Simulation summary

DFT-r2SCAN gives KVOBr$_{3}$Cl (No. 1) (+1.5% biaxial strain in the (001) plane) (remark: doubtful: two programs disagree under PBEsol) a lattice parameter along the a axis of 4.329 angstrom. DFT-HSE06 gives KLiO (No. 64) (+2.25% shear strain between [100] and [010]) a calculated E$_{g}$ of 4.12 eV. PET-OMat-S (machine-learned potential) gives Au$_{6}$BSn$_{2}$ (No. 225) a longitudinal sound speed in the polycrystalline material of 2.857 km/s, a v$_{t}$ (polycrystal) of 0.656 km/s and a Debye temperature Θ$_{D}$ from the average sound velocity of 83.91 K. r2SCAN+rVV10 gives LiPS (No. 11) (remark: without LO-TO splitting) a highest optical phonon frequency at Γ of 509 cm-1. PET-OMat-S (machine-learned potential) predicts that In$_{4}$N$_{3}$Sb (No. 6) has a V/N of 20.0 Å^3/atom. DFT-HSE06 gives BaIn$_{2}$ (No. 74) (remark: doubtful: the average over energy may be far from the value at the Fermi level itself, and can even change the other way) a near-Fermi-level density of states (DOS, window half-width ≈ 0.4 eV) of 0.220 states/eV per atom. LDA (VWN) gives MgSc$_{2}$Rh (No. 99) (at 6 GPa) a near-Fermi-level density of states (DOS, window half-width ≈ 0.2 eV) of 1.385 states/eV per atom, a ⟨v$_{F}$⟩ of 1.649 10⁵ m/s and a largest atomic spin magnetic moment of 0.000 Bohr magnetons. PET-MAD-S 1.6 (machine-learned potential) gives In$_{2}$Ga$_{3}$SbAs$_{4}$ (No. 160) a ΔE$_{f}$ of -0.32 eV/atom. HSEsol predicts that 10H-SiC (No. 156) has a calculated minimum direct energy gap of 4.077 eV. Experiment gives SiC (3C, F-43m) a smallest direct gap of 6.0 eV (298 K). DFT-r2SCAN gives Ba$_{3}$In$_{2}$O$_{6}$ (No. 139) (+2% uniaxial strain along [110]) a V/N of 17.6 Å^3/atom. In the lab, unstrained Ba3In2O6 (I4/mmm) shows a volume of 17.33 Å³/atom (diffraction). DFT-r2SCAN gives rhombohedral KNbO$_{3}$ (+2% biaxial strain in the (11-20) plane) a V/N of 13.4 Å^3/atom. Measurements on unstrained KNbO3 (P4mm) find a volume of 12.98 Å³/atom (diffraction). B3LYP predicts that InGa2AlSb4 (Amm2) (-3% biaxial strain in the (100) plane, other dimensions held) has a calculated minimum direct energy gap of 1.254 eV. DFT-PBEsol gives Be3Zn5S8 (P3m1) a V/N of 17.3 Å^3/atom. MS2 predicts that Sc$_{3}$MoSn$_{2}$N$_{2}$ (No. 156) has a near-Fermi-level density of states (DOS, window half-width ≈ 0.2 eV) of 0.354 states/eV per atom. MACE-MPA-0 (machine-learned potential) predicts that LaYSbN$_{2}$ (No. 107) (remark: doubtful: it relaxed to a cell whose proportions differ from the given one's by over 8%; without LO-TO splitting) has a highest optical phonon frequency at Γ of 443 cm-1. DFT-r2SCAN predicts that Ti$_{2}$Rh (No. 139) (+1% biaxial strain in the (100) plane) has a lowest zone-centre optic mode frequency (negative when imaginary) of 168.6 cm-1. TM gives Ta$_{2}$CrFe (No. 225) (+2% biaxial strain in the (001) plane) a calculated E$_{g}$ of 0.00 eV. PET-OMat-S+D3(BJ) (machine-learned potential) predicts that RbCdSbBr2Cl4 (C2) has a v$_{t}$ (polycrystal) of 1.152 km/s and a Debye temperature Θ$_{D}$ from the average sound velocity of 119.9 K. DFT-PBEsol gives InGa$_{2}$Al$_{3}$Sb$_{6}$ (No. 156) (-2% biaxial strain in the (11-20) plane) a V/N of 29.1 Å^3/atom. N12-SX gives OsAgO4 (I-4) a magnetization M of 0.17 μB/atom. PBEsol+DMFT predicts that Ti$_{2}$WIn (No. 123) (+1% uniaxial strain along [110]) has a calculated E$_{g}$ of 0.00 eV. DFT-r2SCAN gives Lu$_{2}$PdAg (No. 123) (+1% uniaxial strain along [110]) (remark: doubtful) a near-Fermi-level density of states (DOS, window half-width ≈ 0.2 eV) of 0.535 states/eV per atom and a ⟨v$_{F}$⟩ of 7.011 10⁵ m/s. SevenNet-0 (machine-learned potential) gives Ti$_{2}$CO (No. 164) (remark: without LO-TO splitting) a highest optical phonon frequency at Γ of 655 cm-1. WC gives D03 Mn3Ga (Fm-3m) (remark: not the ground state) a calculated E$_{g}$ of 0.00 eV. When Mn3Ga (tetragonal DO22, I4/mmm) is measured, the band gap is 0 eV (a metal, no gap).